Computed values

compound & symmetry & case & measured & theory & remark & result \\
\hline
WO3 & P4/nmm & - & WO3 (P21/c): formation enthalpy = -201.45 kcal/mol (298 K, yellow form) & revPBE & doubtful: it includes the strain energy of another functional's geometry & E$_{f}$ -2.01 eV per atom \\
InB$_{4}$N$_{3}$As$_{2}$ & Cm & - & - & r²SCAN+rVV10 & - & electron effective mass 0.47 m_e \\
ZrV$_{3}$O$_{8}$ & C2/m & -1% axial strain in the [010] direction & - & PBEsol & - & maximum first-shell bond length around zirconium 2.069 Å; mean ε$_{trans}$ 0.368 % \\
AlB$_{3}$N$_{4}$ & Pmm2 & P = 1.5 GPa & - & HSE06@PBE & - & theoretical minimum direct band gap 4.081 eV \\
ordered Sr$_{0.5}$Ca$_{0.5}$TiO$_{3}$ & P4/mmm & - & - & HSE06 & - & theoretical minimum direct band gap 3.644 eV \\
Al3B4N7 & Cm & at 4 GPa & - & GLLB-SC & - & electron effective mass 0.62 m_e \\
černýite (copper cadmium tin sulfide) & - & - & - & PET-OMat-S+D3(BJ) (machine-learned potential) & - & lowest zone-center optical phonon frequency (negative if imaginary) 51.76 cm⁻¹ \\
Ba$_{2}$Mn$_{2}$Sb$_{2}$O & P6$_{3}$/mmc & -1% axial strain in the [0001] direction & unstrained Ba2Mn2Sb2O (P63/mmc): a = 4.71, c = 20.04 Å & PBE & - & unit-cell edge length a 4.753 Å; lattice parameter c 19.91 Å; density 5.491 g/cm³; average nearest-neighbor distance 2.569 Å; minimum distance from O to its nearest neighbors 2.005 Å; maximum first-shell bond length around oxygen 2.005 Å \\
Ge3SiO8 & Cmmm & - & - & PBEsol & - & E$_{f}$ -2.03 eV per atom \\
yttrium platinum bismuthide (YPtBi) & F-43m & - & - & PET-OMat-S (machine-learned potential) & - & bulk modulus B$_{0}$ 79 GPa \\
alpha-quartz SiO2 & P3221 & -1% biaxial strain in the (0001) plane & unstrained SiO2 (P3221): volume = 12.55 Å³/atom (diffraction) & PBE & - & cell volume per atom 12.8 Å^3/atom \\
TiPdSi2 & Pmc21 & -3.6% uniaxial strain along [001] & - & PBE & - & cell volume per atom 14.8 Å^3/atom \\
LiInO2 & P41212 & - & - & PBEsol & - & cell volume per atom 13.5 Å^3/atom \\
BaTl$_{2}$ & P6/mmm & - & - & r²SCAN & - & E$_{f}$ -0.43 eV per atom \\
MgCdZn2O4 & Amm2 & -1.2% biaxial strain in the (001) plane & - & PBE & - & maximum first-shell bond length around oxygen 2.246 Å; out-of-plane strain ε$_{⊥}$ for the (001) orientation 1.174 % \\
rutile titanium dioxide & P4$_{2}$/mnm & - & - & PBE & doubtful: it includes the strain energy of another functional's geometry & energy relative to the C2/c phase -12.96 meV atom⁻¹ \\
ordered W$_{0.5}$Mo$_{0.5}$S$_{1.5}$Se$_{0.5}$ & P3m1 & +2.4% equibiaxial strain in (0001) & - & HSE06@PBE & - & theoretical energy gap 1.08 eV \\
Al$_{2}$NP & P-6m2 & - & - & LDA & - & theoretical energy gap 0.29 eV \\
titanium diselenide (TiSe$_{2}$) & - & two-dimensional crystal, biaxial in-plane strain ε = +1% & - & PBEsol & - & mean density of states in a window of roughly ±0.2 eV centred on E$_{F}$ 0.287 states/eV per atom; E$_{strained}$ − E$_{unstrained}$ 1.455 meV atom⁻¹; average in-plane stress (tensile positive) 0.694 N/m \\
SbVF$_{8}$ & C2/m & - & - & PBE+D3(BJ) & - & cell volume per atom 13.6 Å^3/atom \\
In2PAs & R3m & +1.2% biaxial strain in the (0001) plane & - & PBE+D3(BJ) & - & E$_{strained}$ − E$_{unstrained}$ 2.906 meV atom⁻¹; mean in-plane normal stress in the tension-positive convention 1.385 GPa \\
zirconium disulfide (ZrS$_{2}$) & - & two-dimensional crystal & - & LDA & - & lowest zone-center optical phonon frequency (negative if imaginary) 162.8 cm⁻¹ \\
SrCdAsF & P4/nmm & - & - & SevenNet-l3i5 (machine-learned potential) & - & bulk modulus B$_{0}$ 44 GPa \\
Hf$_{2}$VSiO$_{8}$ & P-4m2 & P = 1.5 GPa & - & PBE & - & cell volume per atom 10.4 Å^3/atom \\
δ-molybdenum mononitride & P6$_{3}$mc & +2% equibiaxial strain in (0001) & - & PBE & doubtful: the average over energy may be far from the value at the Fermi level itself, and can even change the other way & mean density of states in a window of roughly ±0.4 eV centred on E$_{F}$ 0.395 states/eV per atom \\
SnPtSe$_{4}$ & P-3m1 & +1.5% axial strain in the [11-20] direction & - & PBE+D3(BJ) & - & cell volume per atom 22.6 Å^3/atom \\
La2TaNbO8 & P2 & - & - & r²SCAN & - & electron effective mass 2.44 m_e \\
Ni$_{3}$Cu$_{3}$Sn$_{2}$ & Pm & uniaxially strained by +2% along [100], zero transverse strain & - & PET-MAD-S 1.6 (machine-learned potential) & - & E$_{strained}$ − E$_{unstrained}$ 2.681 meV atom⁻¹; σ$_{uniaxial}$ (tensile > 0) 3.193 GPa \\
HfVO$_{4}$ & Pc & +1% equibiaxial strain in (001) & - & PBEsol & - & cell volume per atom 10.5 Å^3/atom \\
Hg$_{2}$ZnTe$_{3}$ & C2 & +2% equibiaxial strain in (001) & - & PBE & - & theoretical minimum direct band gap 0.856 eV \\
ordered Mg$_{0.5}$Zn$_{0.5}$SnO$_{3}$ & Pm & +0.5% axial strain in the [010] direction & - & PET-OMAD-S (machine-learned potential) & - & E$_{strained}$ − E$_{unstrained}$ 0.076 meV atom⁻¹; σ$_{uniaxial}$ (tensile > 0) 0.394 GPa \\
ordered Mg$_{0.5}$Cd$_{0.5}$Sn$_{0.5}$Ge$_{0.5}$O$_{3}$ & R3 & +3% equibiaxial strain in (0001) & - & PBE0@PBE & - & theoretical energy gap 3.58 eV \\